Simulation summary

Within GGA-PBE, a sheet of SnMgO2 (+3% uniaxial strain along a shortest lattice vector, other dimensions held) is found to have a strain energy Es of 5.552 meV atom⁻¹ and a 2D uniaxial stress σ (positive in tension) of 1.575 N/m.
Within MACE-MPA-0 (machine-learned potential), marcasite-type RuAs2 (space group Pnnm) (+1.6% biaxial strain in the (001) plane) (remark: without LO-TO splitting) is found to have an ω_max(Γ) of 240 cm⁻¹.
YMnCo (space group Imma, #74) ((001) in-plane biaxial strain of -1%) was studied in MACE-MPA-0 (machine-learned potential), where its mean atomic volume equals 16 Å3/atom.
ordered WS1.25Te0.75 (space group Cm, #8) (-3.6% biaxial strain in (100), no Poisson relaxation) was studied in PBE+D3(BJ), where its nearest-neighbor distance averaged over all atoms equals 2.462 Å, its shortest W–neighbor distance in the first coordination shell equals 2.371 Å and its d_max from W to its first coordination shell equals 2.719 Å.
Within GGA-PBE, CaCuO2 (space group Cmcm, #63) is found to have a density of states within about 0.2 eV of the Fermi energy of 0.172 states/eV per atom.
Within PET-OMat-S (machine-learned potential), Ir2Pd (space group I4/mmm, #139) ((001) in-plane biaxial strain of -0.8%) is found to have a strain energy Es of 2.398 meV atom⁻¹ and a mean in-plane stress (negative in compression) of -3.331 GPa.
Within GGA-PBE, PZT 50/50 (Pb2ZrTiO6) (space group P4/mmm, #123) (at a pressure of 12 GPa) (remark: doubtful) is found to have an electron band mass of 0.74 m₀.
Ag2CuSn (space group P3m1, #156) (at a pressure of 5 GPa) was studied in r²SCAN+rVV10 (remark: doubtful), where its Fermi velocity averaged over the Fermi surface equals 9.642 10⁵ m/s.
Within PET-OMat-S (machine-learned potential), AlB2-type titanium diboride (remark: without LO-TO splitting) is found to have an ω_max(Γ) of 884 cm⁻¹.
A two-dimensional (2D) nanosheet of ordered W0.5Mo0.5Se2 (in-plane εxx = εyy = +3%) was studied in r²SCAN, where its computed E_gap equals 1.2 eV.
LuPb2 (space group I4/mmm, #139) was studied in PET-OMat-S (machine-learned potential), where its mean atomic volume equals 29 Å3/atom. Experimentally, it has a volume of 30.03 Å³/atom (diffraction).
NbTi3Si4 (space group Pmmm, #47) (+1.5% biaxial strain in (001), no Poisson relaxation) was studied in GGA-PBEsol, where its computed E_gap equals 0.0 eV.
Within PET-OMAD-S+D3(BJ) (machine-learned potential), ordered BaS0.5Te0.5 (space group R-3m, #166) ((0001) in-plane biaxial strain of +1.5%) is found to have a mean atomic volume of 35 Å3/atom.
AuIn2Sb2 (space group P-3m1) (at 2 GPa) was studied in GGA-PBE, where its unit-cell parameter a equals 3.337 Å, its lattice constant c equals 25.70 Å, its density equals 8.980 g/cm3 and its nearest-neighbor distance averaged over all atoms equals 3.142 Å.
TiMo4 (space group R-3m, #166) (at a pressure of 4 GPa) was studied in GGA-PBEsol, where its dilatation ΔV/V equals -1.785 %.
MgZn2O3 (space group P3m1, #156) ((0001) in-plane biaxial strain of +2.25%) was studied in SevenNet-l3i5 (machine-learned potential), where its strain energy Es equals 7.318 meV atom⁻¹ and its mean in-plane stress (negative in compression) equals 4.093 GPa.
Mn2PtNi5 (space group Pmmm) (+1% uniaxial strain along [100]) was studied in GGA-PBEsol, where its mean atomic volume equals 11 Å3/atom.
tantalum pentoxide (Ta2O5) (space group Cmmm, #65) was studied in DFT-LDA, where its mean atomic volume equals 13 Å3/atom. Experimentally, Ta2O5 (Pmmm) has a volume of 12.73 Å³/atom (diffraction).
SnSi2 (space group Cm, #8) was studied in GGA-PBEsol, where its computed E_gap equals 0.0 eV.
Within HSE, Ba3ZrHf2O9 (space group P4/mmm) is found to have a computed E_gap of 4.8 eV.
Within SevenNet-l3i5 (machine-learned potential), TiHf2O6 (space group C222, #21) is found to have an incompressibility of 69 GPa.
Na2AgBiSb2 (space group P-4m2, #115) was studied in PET-MAD-S 1.6 (machine-learned potential) (remark: doubtful: it relaxed to a cell whose proportions differ from the given one's by over 8%), where its heat of formation equals -0.2 eV atom⁻¹.
Within DFT-LDA, potassium lutetium sulfide (KLuS2) (space group R-3m, #166) (at a pressure of 2 GPa) is found to have a mean atomic volume of 22 Å3/atom. In experiments on KLuS2 (R-3m) at ambient pressure, the volume is 24.61 Å³/atom (301 K, diffraction).
Fe3Cu3Se4 (space group Cm, #8) was studied in GGA-PBE, where its magnetization M equals 0.6 μ_B/atom.